Simulation summary

PBEsol gives Zr3TiSe8 (space group I-42m, No. 121) a crystallographic density Dx of 5.711 g/cm3, a ⟨dNN⟩ of 2.561 Å, a lattice parameter a of 6.453 Å, a lattice parameter c of 13.31 Å and an average first-shell bond length around the Se site of 2.618 Å. PET-OMAD-S (machine-learned potential) gives CuSe (space group P63/mmc) (remark: doubtful: it includes the strain energy of another functional's geometry) an E − E(Cmcm) of 14.37 meV per atom. PBE0@PBE predicts that Ga2AlN3 (space group P3m1, No. 156) (+0.8% uniaxial strain along [0001]) has a theoretical minimum direct energy gap of 4.223 eV. Experimentally, Ga2AlN3 (alloy, P63mc) has a band gap of 4.09 eV (film, photoluminescence peak). PBE predicts that MgCu2ZnO4 (space group P3m1, No. 156) has a D(E) averaged from about 0.2 eV below to about 0.2 eV above EF of 0.757 states/eV per atom. PBE predicts that TiSiO4 (space group F222, No. 22) (remark: doubtful) has an average electron effective mass of 2.15 m₀. PBE+U predicts that NaBa3VO6 (space group R-3c, No. 167) has an atomic volume of 16.1 Å3/atom. vdW-DF-cx predicts that TiSSe (space group P-3m1, No. 164) has a total density of states (TDOS) at EF of 0.297 states/eV per atom. PBE+U gives K2Fe6O7 (space group Pnnm, No. 58) a highest spin magnetic moment among all atomic sites of 3.690 Bohr magnetons. PBEsol gives TiNbRu2 (space group Fm-3m, No. 225) a lattice parameter a of 6.187 Å, a crystallographic density Dx of 9.619 g/cm3, a ⟨dNN⟩ of 2.679 Å, a smallest first-neighbour distance of niobium of 2.679 Å and a largest Nb–ligand distance in the first coordination shell of 2.679 Å. EAM (force field) predicts that CuNi (space group P-6m2, No. 187) has an atomic volume of 11.5 Å3/atom. PET-OMat-S (machine-learned potential) predicts that SnSi3CGe3 (space group Amm2) has an atomic volume of 19.3 Å3/atom. PET-OMat-S (machine-learned potential) gives γ-MgH2 (started as Pbcn) an atomic volume of 10.0 Å3/atom. In experiments on MgH2 (P42/mnm), the volume is 10.27 Å³/atom (diffraction). PBEsol predicts that rock-salt ScN (space group Fm-3m, No. 225) (on the lattice of HfN) has a bulk modulus B of 204 GPa. Experimentally, ScN (Fm-3m) has a bulk modulus of 221 GPa (powder, synchrotron XRD in a diamond anvil cell to 53.9 GPa). PBE gives ilmenite-type MnSnO3 (space group R-3, No. 148) (-3% biaxial strain in the (0001) plane) an ε⊥ (normal to the (0001) plane) of 3.104 %. rVV10 predicts that MgGe2PbO5 (space group P3m1, No. 156) (on the lattice of MgGe2SnO5) has a ⟨dNN⟩ of 2.086 Å and an avg. NN distance at the Pb site (6 neighbors) of 2.228 Å. PBEsol gives Sn2CO (space group R-3m, No. 166) an atomic volume of 14.5 Å3/atom. PBE predicts that CsTlCl3 (space group Fm-3m) (-1% uniaxial strain along [111]) has an atomic volume of 36.4 Å3/atom. MACE-MPA-0 (machine-learned potential) gives AuCuSnBi (space group P3m1) an atomic volume of 22.8 Å3/atom. rev-vdW-DF2 gives B12GeC2 (space group Cm, No. 8) (+1.2% uniaxial strain along [001]) (remark: doubtful) an average electron effective mass of 0.43 m₀. SCAN predicts that HfV2Si3C6 (space group P31m, No. 157) has a D(E) averaged from about 0.4 eV below to about 0.4 eV above EF of 0.418 states/eV per atom. LDA gives CaS (space group P63/mmc, No. 194) a theoretical minimum direct energy gap of 2.797 eV. Experimentally, CaS (Fm-3m) has a smallest direct gap of 5.3 eV. MACE-MPA-0 (machine-learned potential) predicts that Ba2BiNbO6 (space group P4/mmm, No. 123) (at 5 GPa) has an atomic volume of 15.7 Å3/atom. r2SCAN predicts that VFe2Al (space group Fm-3m, No. 225) (+2% biaxial strain in the (110) plane) has a strain energy Es of 13.43 meV per atom and an avg. in-plane stress (+ = tension) of 9.188 GPa. PBE predicts that InGa2AlP4 (space group Pm) (+2% uniaxial strain along [001]) has a reciprocal of the direction-averaged inverse hole effective mass of 0.258 m₀, a strain energy Es of 3.045 meV per atom and a stress along the uniaxial loading direction (positive for tension) of 2.294 GPa.